Computed values

| Crystal | Space group | Theory | Elastic constant C33 [GPa] | Elastic constant C44 [GPa] | Poisson's ratio (Hill average) | Longitudinal speed of sound in a polycrystal [km/s] | Transverse speed of sound in a polycrystal [km/s] | Elastic Debye temperature [K] | expt. |
|---|---|---|---|---|---|---|---|---|---|
| Ta5W4Co | P4/mmm | DFT (PBEsol) | 408.3 | 67.82 | 0.354 | 4.580 | 2.178 | 289.3 | - |
| Ca4RhAg3 | R-3m | hybrid DFT (HSE06) | 76.33 | 19.99 | 0.299 | 3.737 | 2.002 | 229.5 | - |
| CuCd2ScTe4 | I-42m | hybrid DFT (HSE06) | 51.60 | 16.89 | 0.363 | 3.310 | 1.534 | 160.4 | - |
| WAu4 | I4/m | DFT (r2SCAN) | 209.1 | 32.22 | 0.421 | 3.483 | 1.284 | 168.8 | - |
| Ba3ScPt4 | P4/mmm | DFT (PBEsol) | 127.8 | 19.05 | 0.343 | 3.079 | 1.506 | 175.1 | - |
| CO2 | I-42d | GAM | 326.9 | 178.9 | 0.161 | 10.29 | 6.538 | 1083 | CO2 (Pa-3): Poisson's ratio = 0.26 (80 K), longitudinal speed of sound = 2.9 km/s (80 K, sound velocity measurement by Yamashita and Kato), transverse speed of sound = 1.65 km/s (80 K, sound velocity measurement by Yamashita and Kato), Debye temperature = 151.8 K (calorimetric, low-temperature limit) |
| NbMo5 | P-3m1 | DFT (PBEsol) | 396.7 | 140.2 | 0.303 | 6.480 | 3.447 | 458.6 | - |
| Ba2BiI | P4/mmm | DFT (r2SCAN) | 78.88 | 8.60 | 0.260 | 2.813 | 1.601 | 148.1 | - |